DFT results

Task: estimate the RPBE result for the (0 0 1) facet of YFeCoGe$_2$ (space group I$\bar{4}$m2).
Answer: RPBE adsorption energy of H -0.26 eV, RPBE adsorption energy of N -0.34 eV and hydrogen adsorption energy minus nitrogen adsorption energy calculated with the RPBE functional 0.08 eV

Q: What does r²SCAN, with faces that PET-OMat relaxed and DFT didn't give for BaCdOS (space group P6$_3$mc)?
A: The energy of formation for a particle size of 5 nm, from surface slabs optimised solely by an ML potential is -1.799 eV atom⁻¹.

Task: estimate the DFT-PBE result for TiC on 2.2 nm HfO2 and 0.4 nm SiO2, cap plane with 1 Sc, oxygen plane with 3 vacant, contact plane with 4 vacant, second plane with 1 N and 2 O.
Answer: ideal work of separation 8.14 J m⁻²

Task: estimate the DFT-r2SCAN result for As$_2$O$_3$ (arsenic trioxide) (space group R3m).
Answer: net magnetic moment μ 0.00 μ_B/atom

Task: estimate the DFT-r2SCAN result for Heusler Ru2TaGa (space group Fm-3m).
Answer: average volume per atom 14.5 A^3/atom

Q: What does DFT-HSE06 give for BaHfN$_2$ (space group P4/nmm)?
A: The calculated bandgap is 2.24 eV.
Measurements on it find a band gap of 2.17 eV (polycrystal, optical absorption edge).

Task: estimate the DFT-PBE result for NaPd (space group Pm-3m).
Answer: average volume per atom 18.7 A^3/atom

Task: estimate the r²SCAN result for WSe$_2$ doped to 10^20.65 cm⁻³ with niobium, grown at 1100 °C in 10^−3 bar of hydrogen with the anion chemical potential a fraction 0.65 of the way from the anion-poor to the anion-rich limit, and subsequently annealed at 775 °C.
Answer: log10 hole carrier concentration (cm-3) 20.65, acceptor energy level 0.0823 eV, log10 dopant solubility [cm^-3] 21.08 and thermodynamic supersaturation -0.297 eV

Q: What does PBEsol give for SiC: 4H-SiC with 2 N and 1 H added, and 3 C removed, in charge state +1, structure a0f091?
A: The energy referenced to the starting point is -1.95 eV.

Task: estimate the DFT-PBE result for CsPt$_5$ (space group P6/mmm).
Answer: average volume per atom 20.2 A^3/atom

Q: What does DFT-r2SCAN give for the (0 0 1) facet of K$_3$W$_2$Co$_4$As$_6$ (space group I$\bar{4}$m2)?
A: The work function is 1.25 eV.

Q: What does DFT-r2SCAN give for Sn2OSe (space group Pnma)?
A: The formation energy per atom is -0.84 eV atom⁻¹.

Task: estimate the DFT-r2SCAN result for LiCuNb$_2$S$_4$ (space group R$\bar{3}$m).
Answer: formation energy per atom -1.21 eV atom⁻¹

Task: estimate the DFT-r2SCAN result for orthorhombic perovskite sodium tantalate (space group Pnma).
Answer: self-trapping energy E$_{ST}$ of a hole 0.58 eV and energy of the self-trapped hole level above the valence band maximum 1.80 eV

Task: estimate the DFT-r2SCAN result for BaCaPd (space group P4/nmm).
Answer: formation energy per atom -0.45 eV atom⁻¹

Q: What does r²SCAN+rVV10 give for the (0001) facet of Li$_4$TeI$_2$ (space group P$\bar{3}$m1)?
A: The surface formation energy is 0.08 J m⁻².